First-principles data

AgTlF4 in R-3m, no. 166 by r²SCAN => heat of formation -1.74 eV/atom
Be2Lu3Si3 in Cmcm, no. 63 by GGA-PBEsol => shear modulus 75.2 GPa, Young's modulus of elasticity 180 GPa
LaAgSb2O5 in P21/c by r²SCAN+rVV10 => heat of formation -1.95 eV/atom
Rh2Ti3 in I4/mmm, no. 139 by r²SCAN => calculated energy gap 0.00 eV
FeSbAs in Pmn21, no. 31 by r²SCAN => total magnetic moment per atom 0.00 μB/atom
bismuth trisulfide in P21/m, no. 11 by r²SCAN+rVV10 => cell volume per atom 27.3 Å³ per atom; vs lab value: Bi2S3 (Pnma): volume 24.91 Å³/atom (diffraction)
Sc2Mg2Te5 in C2/m, no. 12 by r²SCAN => cell volume per atom 28.7 Å³ per atom
Ti3V2Be in P-3m1 by a learned potential, on a structure that the potential relaxed and DFT didn't => volume of the MLFF-optimized structure without DFT optimization 14.77 Å³ per atom, ΔE_f with both energy and relaxation from an ML potential instead of DFT 0.108 eV/atom, MLP-predicted formation energy with respect to competing phases for a structure relaxed by the MLP only, without DFT 161 meV/atom
ordered Ta0.5Nb0.5O2 (112) in I41md, no. 109 by r²SCAN (remark: may be polar) => surface energy γ 1.30 J/m2
calcium chromite in C2/m, no. 12 by r²SCAN+U => shear modulus 66 GPa, Young's modulus of elasticity 170 GPa
perovskite MoCaO3, bands: r2scan, kelvin: 600 by r²SCAN+DMFT on the frontier bands at 600 K, paramagnetic => band gap in the paramagnetic state (frontier-band DMFT) 0.0 eV, persistent local magnetic moment along one axis in the paramagnetic state (frontier-band DMFT) 1.1 μ_B
CuMnSbO4F2 in Pna21 by r²SCAN+U => shear modulus 57 GPa, Young's modulus of elasticity 152 GPa
Ga2SrGeSiO8 in P21/c, no. 14 by r²SCAN => mass per unit volume 4.06 g/cm³, energy relative to competing phases 4 meV/atom, cohesive energy 5.47 eV/atom
TaGa2Se5 in P1, no. 1 by r²SCAN+rVV10 => mass per unit volume 6.19 g/cm³, energy relative to competing phases 71 meV/atom, cohesive energy 4.20 eV/atom, D(E_F) 0.15 per eV per atom
Fe2Ti5GeC5 in P4/mmm, no. 123 by GGA-PBEsol => cell volume per atom 10.4 Å³ per atom
Ti4FeC5 in I4/m by r²SCAN => shear modulus 175 GPa, Young's modulus of elasticity 427 GPa